Calculated properties

ScBiO3 [P6_3/mmc]; MACE-MPA-0 (machine-learned potential); volume 15 Å³ per atom; vs experiment: ScBiO3 (C2): volume 13.73 Å³/atom (diffraction)
HFeO2 [P-1]; DFT (LDA); calculated band gap 0.4 eV
Zn10SSe8Te [Cm]; DFT (PBEsol); unit-cell edge length a 28.46 angstrom; cell length b 4.006 angstrom; lattice parameter c 8.008 angstrom; mass per unit volume 5.309 g/cc; ⟨d_NN⟩ 2.424 angstrom; β angle of the conventional unit cell 98.09 °
trigonal selenium [P3_221], under uniaxial strain of -0.75% in the [11-20] direction; PBEsol+D3(BJ) (remark: doubtful: it relaxed to a cell whose proportions differ from the given one's by over 8%); calculated band gap 0.1 eV; vs experiment: unstrained Se (P3121): band gap 1.8 eV (298 K)
alpha-ferric oxide [R-3c], biaxial ε_∥ = +4.5%, (0001) plane; DFT (r2SCAN); mean in-plane stress σ_∥ (positive = tensile) 16.15 GPa
InSc5N6 [P-3m1]; MACE-MPA-0 (machine-learned potential); formation enthalpy -1.6 eV/atom
α-tantalum hemicarbide, biaxial ε_∥ = +2%, (0001) plane; DFT (PBE); DOS within ~0.2 eV of E_F 0.255 states/eV per atom; mean Fermi speed 4.098 10⁵ m/s; ΔE vs. the undeformed cell 18.79 meV/atom; mean in-plane stress σ_∥ (positive = tensile) 10.41 GPa
rock-salt CaS [Fm-3m], at 6 GPa; PBE+D3; volume 21 Å³ per atom; vs experiment: CaS (Fm-3m) at ambient pressure: volume 23.03 Å³/atom (diffraction)
Ba4CaZr5O15 [Cmmm]; rigid-ion Morse (force field); volume 15 Å³ per atom
Li2TiMn3O8 [Cmc2_1]; DFT (r2SCAN); maximum site-projected spin moment 3.690 μB
rutile platinum dioxide; DFT (LDA); density of states at the Fermi level 0.543 states/eV per atom
ordered Hg0.5Zn0.5S [P6_3mc], under uniaxial strain of +1.5% in the [1-100] direction; DFT (r2SCAN); electron effective mass 0.10 m0
TaMo3C4 [Pm-3m]; DFT (PBEsol); mass per unit volume 10.35 g/cc; ⟨d_NN⟩ 2.180 angstrom; unit-cell edge length a 4.360 angstrom; avg. NN distance at the Mo site (6 neighbors) 2.180 angstrom
Sr2TiTaO6 [P4/mmm], +3% uniaxial strain along [100]; WC; volume 13 Å³ per atom
γ-P3N5 [Imm2], -1.2% uniaxial strain along [001]; PET-MAD-S 1.6 (machine-learned potential); volume 9 Å³ per atom; vs experiment: unstrained P3N5 (Imm2): volume 9.25 Å³/atom (diffraction)
B4 magnesium oxide, under 4.5 GPa; DFT (PBEsol); lowest zone-center optical phonon frequency (negative if imaginary) 294.2 cm^-1; average high-frequency dielectric constant 2.971; static refractive index n(0) averaged over directions 1.724; birefringence Δn (n_e − n_o) 0.001; vs experiment: MgO (Fm-3m) at ambient pressure: electronic permittivity 2.944 (single crystal, 300 K); MgO (periclase, Fm-3m) at ambient pressure: refractive index 1.73 (single crystal, visible)
ordered ZnSe0.4Te0.6 [R3m], biaxial ε_∥ = -2.4%, (0001) plane; Stillinger-Weber (force field); volume 25 Å³ per atom
L10 PtPd [P4/mmm]; DFT (PBE); DOS within ~0.2 eV of E_F 1.778 states/eV per atom
TiReS4 [P-6m2]; r2SCAN+rVV10; DOS within ~0.2 eV of E_F 0.671 states/eV per atom
KMgH3 [Pm-3m]; DFT (PBEsol); unit-cell edge length a 3.969 angstrom; mass per unit volume 1.764 g/cc; ⟨d_NN⟩ 2.149 angstrom; shortest H–neighbor distance in the first coordination shell 1.985 angstrom; maximum distance from H to its first-shell neighbors 1.985 angstrom; vs experiment: a = 4.028 Å (293 K, X-ray powder diffraction)
Fe2NiPtB4 [Pm], biaxial ε_∥ = -1%, (001) plane; DFT (PBEsol); magnetization M 0.1 μB per atom
Au4PbSnP4 [Amm2], -2.25% biaxial strain in the (001) plane; revPBE (remark: doubtful); density of states at the Fermi level 0.332 states/eV per atom
AuCu3-type ThSn3, biaxial ε_∥ = -1%, (001) plane; DFT (r2SCAN) (remark: without LO-TO splitting); maximum zone-center phonon frequency (no LO-TO splitting) 136 cm^-1
Sr2HfZrN4 [C2/m], under uniaxial strain of +3% in the [100] direction; DFT (PBEsol); ΔE vs. the undeformed cell 12.20 meV/atom; longitudinal stress in uniaxial tension (+) or compression (−) 9.305 GPa
ordered W0.5Mo0.5O3 [Cmm2], under uniaxial strain of +1% in the [010] direction; DFT (PBE); maximum distance from Mo to its first-shell neighbors 1.791 angstrom; mean transverse normal strain -0.372 %
SrPbHfTiO6 [Pmm2]; DFT (PBEsol) (remark: doubtful); electron effective mass 0.79 m0
AuCuSn2 [Pnnm], under uniaxial strain of +2% in the [001] direction; DFT (PBE); volume 22 Å³ per atom
LaRu3Si2 [P6/mmm], -3% uniaxial strain along [0001]; MACE-MPA-0 (machine-learned potential) (remark: without LO-TO splitting); maximum zone-center phonon frequency (no LO-TO splitting) 391 cm^-1
LuNaSSe [I4_1md], under uniaxial strain of +1.5% in the [110] direction; r2SCAN+D3(BJ)-ATM; hole effective mass (harmonic mean over directions) 0.443 m0; ΔE vs. the undeformed cell 1.489 meV/atom; longitudinal stress in uniaxial tension (+) or compression (−) 1.428 GPa
germanium selenide [Ibam]; PET-OMAD-S (machine-learned potential) (remark: doubtful: it includes the strain energy of another functional's geometry); formation enthalpy -0.1 eV/atom; vs experiment: GeSe (Pnma): formation enthalpy -50.3 kJ/mol (298.15 K)
Fe6CoPt5 [P4/mmm]; EAM (force field); C44 88.78 GPa
MgCoF5 [C2/c]; PBE+U; unit-cell edge length a 8.481 angstrom; cell length b 6.155 angstrom; lattice parameter c 7.390 angstrom; β angle of the conventional unit cell 116.3 °